## ordered Sn0.25Ge0.75O2 (space group No. 65), temperature: 300, carriers: electrons, doping: 19
r2SCAN's bands with HSE06's correction to the gap (with spin-orbit coupling) results
calculated band gap with spin-orbit coupling: 3.27 eV

## Ba3O12SrZr4 (space group No. 63)
HSE results
calculated band gap with spin-orbit coupling: 4.83 eV

## gallium oxide (space group No. 206), temperature: 300, bands: hse06, carriers: electrons, doping: 19
derived from HSE06 and from r2SCAN's bands fitted to HSE06's (with spin-orbit coupling) results
calculated band gap with spin-orbit coupling: 4.32 eV
experiment: Ga2O3 (beta, monoclinic, C2/m): band gap 4.6 eV (powder, 300 K, diffuse reflectance)

## CaGe5P6Se18 (space group No. 7)
HSE results
calculated band gap with spin-orbit coupling: 2.26 eV

## GeIn4Na16Te12 (space group No. 197), gap: HSE06, wavelength: 248, thickness: 500
HSE06 (with r2SCAN's spin-orbit coupling added) results
calculated band gap with spin-orbit coupling: 1.66 eV
calculated excess of the least direct gap over the band gap with spin-orbit coupling: 0.00 eV

## TmY7Ac8O24 (space group P-1)
HSE results
remark: 4f levels left out
calculated band gap with spin-orbit coupling: 5.80 eV

## BiSc7Se12 (space group No. 12)
r²SCAN results
calculated band gap with spin-orbit coupling: 1.14 eV

## Li5Nb5O18W (space group No. 1)
r2SCANh results
calculated band gap with spin-orbit coupling: 5.11 eV
density: 4.80 g/cm³
energy above competing phases: 50 meV/atom

## Cr3FeO12Tb4 (space group No. 10)
HSE results
remark: 4f levels left out
calculated band gap with spin-orbit coupling: 2.90 eV

## NbO12Ta2Y3 (space group No. 15)
HSE results
calculated band gap with spin-orbit coupling: 5.32 eV

## PZT 75/25 (space group No. 160)
HSE results
calculated band gap with spin-orbit coupling: 3.75 eV
density: 7.88 g/cm³

## zinc hydride (space group No. 136), temperature: 300, bands: hse06, carriers: electrons, doping: 19
derived from HSE06 and from r2SCAN's bands fitted to HSE06's (with spin-orbit coupling) results
calculated band gap with spin-orbit coupling: 2.18 eV